First-principles data

[r²SCAN+D3(BJ)] BSF [Amm2], Cl_S center, 1/8 substitution: lattice constant a = 2.975 angstrom, lattice parameter b = 6.356 angstrom, lattice parameter c = 5.398 angstrom, average bond length at the dopant site (2 nearest neighbors) = 1.875 angstrom, relative change in volume per atom = -1.395 %
[HSE06+D3] epsilon-InSe [P-6m2]: lattice constant a = 4.029 angstrom, lattice parameter c = 17.14 angstrom [observed: a = 4.005, c = 16.64 Å (X-ray diffraction)]
[GGA-PBEsol] CdAuKS2 [P2/c]: incompressibility = 24 GPa
[MACE-MPA-0 (machine-learned potential)] Hf3Ge2 [P4/mbm], Rh_Ge center, 1/12 substitution: substitution energy E_sub = 0.5 eV
[LDA] (010)-oriented Sc2S2Te surface [Immm], t_film = 7.6 Å (remark: doubtful: it includes the strain energy of another functional's geometry): surface energy γ = 0.6 J/m2
[GGA-PBEsol] ordered In0.5Al0.5S [C2/m]: incompressibility = 28 GPa
[r²SCAN+rVV10] WTaS3Te [P1], W_Ta^{×} center (6-fold site), calculated in a cell of 24 atoms: average nearest-neighbor outward relaxation at the defect site = -0.029 angstrom, maximum displacement of a host atom from its unrelaxed position = 0.034 angstrom
[LDA] (110)-oriented AgPtZrMg surface [F-43m], t_film = 7.0 Å (remark: doubtful: it includes the strain energy of another functional's geometry): surface energy γ = 1.6 J/m2
[r²SCAN+D3(BJ)-ATM] cubic CaF2, W_Ca center, 1/8 substitution: substitution energy E_sub = 11.0 eV
[MACE-MPA-0 (machine-learned potential)] PrAlO3 [R-3c]: average volume per atom = 11 Å^3/atom [observed: volume 10.78 Å³/atom (diffraction)]
[PET-OMAD-S (machine-learned potential)] (11-20)-oriented Au3BaSi surface [R3m], t_film = 13.5 Å (remark: doubtful: the cells may differ in a second way, such as a distortion that only some of them made, so their differences needn't come from the stated change): surface energy γ = 0.8 J/m2
[GGA-PBEsol] ZnNi2SrF8 [Cmmm]: average volume per atom = 13 Å^3/atom